DFT results

At the PBE level, ZrCuInBi in P4/nmm, No. 129 (-1% biaxial strain in the (001) plane) shows a lattice constant a of 4.131 Å, a lattice constant c of 9.926 Å, a density of 9.382 g/cm³, a mean distance to the nearest neighbour of 2.872 Å, a shortest distance from Bi to its first shell of neighbours of 2.784 Å and a longest distance from Bi to its first shell of neighbours of 2.999 Å.

According to GFN1-xTB (tight binding), InN in P63/mmc has a volume of 15.2 Å³/atom. Measurements on InN (P63mc) find a volume of 15.39 Å³/atom (diffraction).

At the r2SCAN level, CSi5 in P-6m2, No. 187 (+0.5% biaxial strain in the (0001) plane) shows a density of states within about 0.4 eV of the Fermi level of 0.100 states/eV per atom, an energy relative to the unstrained cell of 0.584 meV/atom and a mean in-plane stress, positive in tension of 1.183 GPa.

At the PET-OMat-S (machine-learned potential) level, LaYH6O6 in P-6, No. 174 (+2.4% biaxial strain in the (0001) plane, other dimensions held) shows an energy relative to the unstrained cell of 4.354 meV/atom and a mean in-plane stress, positive in tension of 2.792 GPa.

According to PBE, CrNiC2O6 in R-3, No. 148 has a net magnetic moment of 0.20 μB/atom.

At the MACE-MPA-0 (machine-learned potential) level, Li2MgPb in Fm-3m, No. 225 (on the lattice of Li2CdPb) shows a lowest optical phonon at the zone centre (negative if imaginary) of 109.3 cm⁻¹.

At the PBEsol level, CoNi3Si8 in Cmmm, No. 65 shows a formation energy of -0.51 eV/atom.

According to MS2, Nb2AsP in Pc, No. 7 (-0.5% uniaxial strain along [100]) has a theoretical band gap of 0.00 eV.